Calculated properties

Formula; Space group; Theory; Result; observed
rhombohedral InF3; R-3c, #167; HSE06 hybrid DFT; calculated lowest direct bandgap 6.51 eV; band gap = 8.2 eV
CsIO3; R3m; HSE06 hybrid DFT; "calculated lowest direct bandgap 4.56 eV; ρ_calc 4.79 g/cm^3; energy above the lowest-energy combination of other phases -82 meV/atom"; "band gap = 4.2 eV (powder); CsIO3 (phase not stated): density = 4.85 g/cm³ (298 K)"
orthorhombic KCuTiS3; Cmcm, #63; HSE06 hybrid DFT; calculated lowest direct bandgap 0.59 eV; -
tetragonal RbTlI2; P4/mmm, #123; r²SCAN+rVV10; calculated lowest direct bandgap 2.78 eV; -
Ge(NH2)2; Pbcn; HSE06 hybrid DFT; calculated lowest direct bandgap 1.92 eV; -
Ag3B6O10I; R3m; HSE06 hybrid DFT; calculated lowest direct bandgap 4.24 eV; -
orthorhombic MgSeO3; Pnma, #62; HSE06 hybrid DFT; calculated lowest direct bandgap 5.92 eV; -
InO; I4/mmm; HSE06 hybrid DFT; "calculated lowest direct bandgap 1.63 eV; ρ_calc 5.98 g/cm^3"; -
orthorhombic ZnSO4; Cmcm, #63; r²SCAN+rVV10; calculated lowest direct bandgap 5.03 eV; -
calcite-type InBO3; -; HSE06 hybrid DFT; calculated lowest direct bandgap 5.28 eV; -
triclinic Sr3Au2O6; P1, #1; HSE06 hybrid DFT; calculated lowest direct bandgap 2.71 eV; -
orthorhombic SrBi2S4; Pnma, #62; r²SCAN+rVV10; calculated lowest direct bandgap 1.84 eV; -
orthorhombic AgBr; Cmcm, #63; HSE06 hybrid DFT; calculated lowest direct bandgap 2.21 eV; AgBr (phase not stated): smallest direct gap = 4.44 eV (4.2 K, exciton peak plus binding energy, optical absorption)
trigonal Sr(OH)2; P-3m1, #164; HSE06 hybrid DFT; calculated lowest direct bandgap 5.67 eV; -
ilmenite-type LiTaO3; -; HSE06 hybrid DFT; calculated lowest direct bandgap 6.11 eV; LiTaO3 (R3c): smallest direct gap = 4.9 eV (298 K)
monoclinic Hg(SCN)2; C2/m, #12; HSE06 hybrid DFT; calculated lowest direct bandgap 3.58 eV; -
VFeP; F-43m; HSE06 hybrid DFT; calculated lowest direct bandgap 2.33 eV; -
trigonal SrMg2RuH8; P-3m1, #164; HSE06 hybrid DFT; calculated lowest direct bandgap 4.30 eV; -
orthorhombic HfSnS3; Pnma, #62; HSE06 hybrid DFT; "calculated lowest direct bandgap 1.90 eV; ρ_calc 5.17 g/cm^3"; density = 5.578 g/cm³ (orthorhombic, calculated from X-ray cell)
cubic RbTl2BSe3; P2_13, #198; HSE06 hybrid DFT; "calculated lowest direct bandgap 2.45 eV; calculated E_gap with SO coupling 2.04 eV"; -
cubic Au2S; Pn-3m, #224; r²SCAN+rVV10; calculated lowest direct bandgap 2.30 eV; -
tetragonal ZnB2S4; I-4, #82; HSE06 hybrid DFT; calculated lowest direct bandgap 3.70 eV; -
half-Heusler TiNiGe; -; r2SCAN meta-GGA; calculated lowest direct bandgap 1.65 eV; -
monoclinic CsAsF4; P2_1, #4; HSE06 hybrid DFT; calculated lowest direct bandgap 6.23 eV; -
orthorhombic TlOCl; Pmmn, #59; vdW-DF3-opt2; calculated lowest direct bandgap 0.89 eV; -
orthorhombic Y2NbO4N; Pnma, #62; HSE06 hybrid DFT; calculated lowest direct bandgap 4.22 eV; -
orthorhombic KBeF3; Pnma, #62; r²SCAN+rVV10; calculated lowest direct bandgap 7.84 eV; -
monoclinic Hg2MoTe2O8; C2/c, #15; HSE06 hybrid DFT; "calculated lowest direct bandgap 4.41 eV; ρ_calc 4.52 g/cm^3"; -
monoclinic Bi2S2IBr; P2/c, #13; HSE06+D3; "calculated lowest direct bandgap 1.76 eV; ρ_calc 6.09 g/cm^3; energy above the lowest-energy combination of other phases 84 meV/atom"; -
monoclinic Cu2SiSe3; Cc, #9; HSE06 hybrid DFT; "calculated lowest direct bandgap 1.49 eV; ρ_calc 5.15 g/cm^3; energy above the lowest-energy combination of other phases -20 meV/atom"; density = 5.237 g/cm³ (β, monoclinic, X-ray density)
tetragonal MgSb2O4; P4_2/mbc, #135; HSE06 hybrid DFT; calculated lowest direct bandgap 3.34 eV; -
monoclinic BaGeI4; P2/c, #13; r²SCAN+rVV10; calculated lowest direct bandgap 2.89 eV; -